Simulation summary

| Crystal | Symmetry | Case | Method | Remark | Result | measured |
|---|---|---|---|---|---|---|
| Cu<sub>5</sub>Ni | C2/m | - | r²SCAN | - | DOS within ~0.4 eV of E<sub>F</sub> 0.429 states/eV per atom | - |
| tetragonal HfO<sub>3</sub>Sr | I4/mcm | (110) in-plane biaxial strain of +1.5% | HSE06 | - | calculated E<sub>gap</sub> 5.5 eV | unstrained HfO3Sr (cubic perovskite, Pm-3m): band gap 6.1 eV |
| KBeAs | P-6m2 | - | PBEsol | - | formation energy from the elements -0.4 eV atom⁻¹ | - |
| MnP-type PtSi | - | - | SevenNet-l3i5 (machine-learned potential) | - | volume 15 Å3/atom | volume 14.95 Å³/atom (diffraction) |
| AgAuCl<sub>6</sub> | R-3 | (0001) in-plane biaxial strain of -1% | DD-PBE0 | doubtful: the step to a band edge, which was taken from another method's bands, may not hold here | calculated lowest direct bandgap 1.339 eV | - |
| Nb<sub>11</sub>Os | Immm | - | r²SCAN | - | DOS within ~0.4 eV of E<sub>F</sub> 1.078 states/eV per atom | - |
| KTaF6 | R-3m | - | GW (G0W0@HSE06) | - | calculated lowest direct bandgap 11.38 eV | - |
| AlAu | P2<sub>1</sub>3 | - | HSE12s+SOC | - | DOS within ~0.2 eV of E<sub>F</sub> 0.206 states/eV per atom | - |
| Cd<sub>7</sub>S<sub>4</sub>Te<sub>3</sub> | R3m | - | PBEsol | - | bulk modulus B 50 GPa | - |
| Hf3Ru2Pd | P4/mmm | - | r2SCAN+rVV10 | doubtful: it includes the strain energy of another functional's geometry | formation energy from the elements -0.8 eV atom⁻¹ | - |
| Sc<sub>2</sub>SeTe<sub>2</sub> | Cc | under +1.5% shear between [010] and [001] | r²SCAN | - | strain energy per atom 0.726 meV per atom; shearing stress 0.546 GPa | - |
| In<sub>2</sub>PdRh | Fm-3m | - | PET-OMAD-S (machine-learned potential) | - | volume 17 Å3/atom | - |
| TaNb2Cr2Mo | Cmmm | +2.4% biaxial strain in the (010) plane, other dimensions held | CHGNet 0.3.0 (machine-learned potential) | - | minimum optical phonon frequency ω<sub>min</sub> at the Γ point (imaginary modes negative) 40.92 1/cm | - |
| InPd<sub>3</sub> | Pm-3m | under uniaxial strain of -1% in the [001] direction | HSE06 | - | volume 16 Å3/atom | - |
| LaY2AlN | P4/mmm | - | HSE06 | doubtful: it includes the strain energy of another functional's geometry | ΔH<sub>mix</sub> relative to La<sub>3</sub>AlN (Pm-3m) and Y<sub>3</sub>AlN (Pm-3m) 38.00 meV per atom | - |
| RbCl2F | P4/mmm | -0.5% uniaxial strain along [100] | BEEF-vdW | - | volume 29 Å3/atom | - |
| Al<sub>2</sub>AsP | P-4m2 | - | r2SCANh | - | calculated E<sub>gap</sub> 2.0 eV | - |
| La<sub>2</sub>RhScZn<sub>2</sub> | I4/mmm | - | r²SCAN | - | formation energy from the elements -0.4 eV atom⁻¹ | - |
| MgO<sub>2</sub>Sr | P3<sub>1</sub>21 | with the lattice vectors of BaMgO<sub>2</sub> | r²SCAN | - | average nearest-neighbor distance 2.141 Å; average distance from the Sr site to its 4 nearest neighbors 2.605 Å | - |
| InNiSb | F-43m | - | SCAN | - | DOS within ~0.2 eV of E<sub>F</sub> 0.339 states/eV per atom; ⟨v<sub>F</sub>⟩ 7.603 10⁵ m/s | - |
| CdHgMg<sub>2</sub>Te<sub>4</sub> | P3m1 | - | M11 | - | calculated E<sub>gap</sub> 5.3 eV | - |
| YScF6 | Fm-3m | - | LDA | - | VRH shear modulus G 37.08 GPa; Hill-averaged Young's modulus 98.39 GPa; elastic stiffness constant C<sub>11</sub> 252.2 GPa; elastic stiffness constant C<sub>12</sub> 15.91 GPa; elastic stiffness constant C<sub>44</sub> 12.47 GPa | - |
| In<sub>2</sub>Rh<sub>2</sub>Sn | P-3m1 | (0001) in-plane biaxial strain of -1.5% | HSE06 | without LO-TO splitting | ω<sub>max</sub>(Γ) 212 1/cm | - |
| W2SnP | P4mm | - | LDA | - | formation energy from the elements 0.0 eV atom⁻¹ | - |
| SZn | P3m1 | (10-10) in-plane biaxial strain of -1% | Stillinger-Weber (force field) | - | strain energy per atom 1.291 meV per atom; mean in-plane stress σ<sub>∥</sub> (positive = tensile) -1.103 GPa | - |
| zircon-type O<sub>4</sub>VY | - | under +3% shear between [001] and [100] | MACE-MPA-0+D3(BJ) (machine-learned potential) | without LO-TO splitting | ω<sub>max</sub>(Γ) 882 1/cm | unstrained O4VY (I41/amd): highest zone-centre phonon 891 cm⁻¹ (powder, FT-Raman) |
| Ni2Si3 | P63/mmc | - | r2SCAN+rVV10 | - | calculated E<sub>gap</sub> 0.0 eV | - |
| BiI<sub>3</sub>Zn<sub>3</sub> | Pm | - | HSE06 | - | calculated E<sub>gap</sub> 1.0 eV | - |
| AlNb<sub>2</sub>V<sub>3</sub> | R-3m | (11-20) in-plane biaxial strain of +1.2% | PET-OMAD-S (machine-learned potential) | - | volume 15 Å3/atom | - |
| As<sub>2</sub>LuO<sub>8</sub>Sc | I-4m2 | under +1.5% shear between [001] and [100] | PBEsol | - | calculated E<sub>gap</sub> 3.8 eV | - |
| O<sub>2</sub>Sn | Pbca | (001) in-plane biaxial strain of +0.5% | CAM-B3LYP | - | volume 11 Å3/atom | unstrained O2Sn (P42/mnm): volume 11.92 Å³/atom (diffraction) |
| cyclohexaselenium (Se) | - | external pressure of 6 GPa | HSE06+D3 | - | volume 22 Å3/atom | Se (R-3) at ambient pressure: volume 27.51 Å³/atom (diffraction) |